Calculations on the (110) surface of zinc-blende SiGe (F-43m) (7.9 Å film, hydrogen-capped) with LDA yield a calculated band gap of 1.1 eV. In experiments on Si0.5Ge0.5 (alloy, amorphous), the optical gap is 1.43 eV (film, hydrogenated a-Si,Ge:H, about 50 at.% Ge, magnetron sputtered, Tauc plot).
Calculations on a two-dimensional structure of HfS6Se2Sn3 with r2SCAN yield an E_f of -0.7 eV/atom.
With PBE, we obtain for a neutral Cu interstitial in Ba3BAsO3 (P63/mmc) (32-atom cell) (remark: doubtful) a net spin magnetization integrated over the cell of 0.200 μB and a largest atomic spin magnetic moment of 0.030 μB.
With PBE0, we obtain for a magnesium-on-indium substitution (next to 1 In and 3 S) in Ga2In2STe3 (P3m1, no. 156) (12.5% Mg doping) (remark: doubtful: the cells may be in different spin or electronic states, so their differences needn't come from the stated change) a calculated largest E_g near the Fermi energy of 1.001 eV.
Calculations on FeNi (P-6m2, no. 187) with r2SCAN yield an average DOS within approximately ±0.2 eV of the Fermi level of 0.681 states/eV per atom, a mean magnitude of the group velocity on the Fermi surface of 3.938 10⁵ m/s, a spin polarisation of the electronic states near the Fermi level of -61.84 % and a largest atomic spin magnetic moment of 2.718 μB. Experimentally, FeNi (alloy, Fm-3m) has an ordered moment of 2.6 μB (for Fe, neutron diffuse scattering).
Calculations on cubic double perovskite strontium zinc tungstate with r2SCAN yield a volume of 13 Å^3/atom. When it is measured, the volume is 12.59 Å³/atom (diffraction).
Calculations on ordered PtS1.4Se0.6 (P3m1, no. 156) with PBE (remark: doubtful: it includes the strain energy of another functional's geometry) yield an E_f of -0.4 eV/atom.
With LDA, we obtain for a two-dimensional structure of 1T-PtSSe (3 ML) (remark: doubtful) a work function Φ of 5.8 eV.